Calculated properties

compound, symmetry, functional, V/N [Å3/atom], experiment
Al3InBP5, Cm, SevenNet-0 (machine-learned potential), 19.6, -
Mg3Sn2SiN6, No. 157, SCAN, 12.7, -
Fe3Ni2, C2/m, EAM (force field), 11.1, -
orthorhombic IrSi, -, DFT (PBEsol), 14.0, volume = 13.99 Å³/atom (diffraction)